Calculated properties

PbZnSe2 [R3m], sheet, 4 layers by DFT (PBE) → calculated smallest direct gap 0.763 eV
SrH₂, (111) surface slab, about 10 Å thick, with Cl for the outermost H by HSE06 hybrid DFT → calculated smallest direct gap 4.506 eV
4H-SnS2 [P63mc], sheet, 4 layers by DFT-LDA → calculated smallest direct gap 1.350 eV; vs experiment: bulk SnS2 (P-3m1): smallest direct gap 2.88 eV (optical measurement)
4H-CdI₂, nanosheet, 3 layers by HSE06@PBE → calculated smallest direct gap 3.289 eV; vs experiment: CdI2 (P63mc): smallest direct gap 3.8 eV (at an unstated temperature, by optical reflectivity, on a single crystal)
Bi₂Li₉Sb [Immm, no. 71], (001) surface plane, 7.0 Å film by r²SCAN+D3(BJ) → calculated smallest direct gap 0.806 eV
GaInSe₂ [R3m, no. 160] by PBE+D3(BJ) → calculated smallest direct gap 0.288 eV
HfSn3Se8 [P-3m1], sheet, 1 layer by HSE06@PBE → calculated smallest direct gap 0.903 eV
t-ZrO₂, (101) surface plane, 11.8 Å film by HSE06@PBE → calculated smallest direct gap 5.836 eV; vs experiment: ZrO2 (tetragonal, P42/nmc): smallest direct gap 5.87 eV (film, nanostructure, 5 nm layers in Al2O3 nanolaminate, Al2O3 absorption subtracted, optical transmission and reflection)
GaInS₂ [P6₃mc, no. 186] by RPBE+D3 → calculated smallest direct gap 1.040 eV
Bi₃SbS₃Te₃ [Cm, no. 8], (010) surface plane, 6.3 Å film by DFT (PBE) → calculated smallest direct gap 1.060 eV
SnTiO₄ [Pmn2₁, no. 31] by DFT (PBEsol) → calculated smallest direct gap 1.833 eV
CdSrSbF [P4/nmm, no. 129] by DFT (PBEsol) → calculated smallest direct gap 0.727 eV
ZnO, (110) surface slab, about 10 Å thick by DFT (PBE) → calculated smallest direct gap 1.143 eV
AlScN₂ [P3m1, no. 156], (112̄0) surface plane, 8.3 Å film by DFT-LDA → calculated smallest direct gap 2.267 eV
alpha-GeSe [Pnma, no. 62], nanosheet, 4 layers by HSE06@PBE → calculated smallest direct gap 1.359 eV; vs experiment: GeSe (Pnma): smallest direct gap 1.52 eV (nanostructure, 4 layers, diffuse reflectance)
SnSeS [Imma, no. 74], (110) surface plane, 10.6 Å film by HSE06@PBE → calculated smallest direct gap 1.312 eV
YBiSSe2 [R3m], sheet, 1 layer by PBE+D3(BJ) → calculated smallest direct gap 1.894 eV
K₂ClBr [R3̄m, no. 166], (101̄0) surface plane, 5.1 Å film by HSE06@PBE → calculated smallest direct gap 4.981 eV
CdCaBr₄ [C2/m, no. 12] by r²SCAN+D3(BJ) → calculated smallest direct gap 3.647 eV
InSb₃Se₂Te₄ [Cm, no. 8] by HSE06@PBE → calculated smallest direct gap 0.902 eV
Al₃InN₄ [Cm, no. 8], (010) surface plane, 4.8 Å film by DFT (PBEsol) → calculated smallest direct gap 1.166 eV
BiSI [Pnma, no. 62], (010) surface plane, 6.2 Å film by HSE06@PBE → calculated smallest direct gap 2.403 eV; vs experiment: bulk BiSI (Pnma): smallest direct gap 1.63 eV (room-temperature photoluminescence peak)
MgCd2Se3 [P63mc], (10-10) surface, 7.5 Å film by revPBE → calculated smallest direct gap 1.728 eV
orthorhombic MgSiN2 [Pna21], (010) surface, 12.9 Å film by HSE06@PBE → calculated smallest direct gap 4.561 eV; vs experiment: MgSiN2 (Pna21): smallest direct gap 6.35 eV (film, optical transmittance)
Bi₃SbTe₆ [Pm, no. 6] by HSE06 hybrid DFT → calculated smallest direct gap 0.551 eV
GeSi₃ [P3m1, no. 156], (112̄0) surface plane, 7.7 Å film, hydrogen-capped by HSE06 hybrid DFT → calculated smallest direct gap 2.747 eV
zincblende ZnSe, (110) surface plane, 4.1 Å film by HSE06 hybrid DFT → calculated smallest direct gap 3.420 eV; vs experiment: bulk ZnSe (sphalerite, F-43m): band gap 2.58 eV (at Γ)
BiSbSeTe₂ [R3m, no. 160], nanosheet, 1 layer by LAK → calculated smallest direct gap 1.405 eV
Zn₂SeTe [R3m, no. 160], (112̄0) surface plane, 4.1 Å film by r2SCAN meta-GGA → calculated smallest direct gap 2.894 eV; vs experiment: bulk ZnSe0.5Te0.5 (alloy, F-43m): band gap 2.3 eV
MoWTe₄ [Cm, no. 8], nanosheet, 1 layer by PBE+D3(BJ) → calculated smallest direct gap 1.163 eV
ZrBaS₃ [P3m1, no. 156], (112̄0) surface plane, 4.5 Å film by HSE06@PBE → calculated smallest direct gap 3.858 eV; vs experiment: bulk ZrBaS3 (Pnma): band gap 1.88 eV (powder, diffuse reflectance)
2H-SiC [P63mc], (10-10) surface, 21.4 Å film, hydrogen-capped by DFT (PBE) → calculated smallest direct gap 2.835 eV; vs experiment: bulk SiC (cubic, F-43m): smallest direct gap 6.0 eV (300 K)